LiFe(HPO3)2 (I-42d): calculated and measured properties

Volume. Calculations give 11.7 Å³/atom with r²SCAN+U. In the lab it is 11.66 Å³/atom (293 K, diffraction).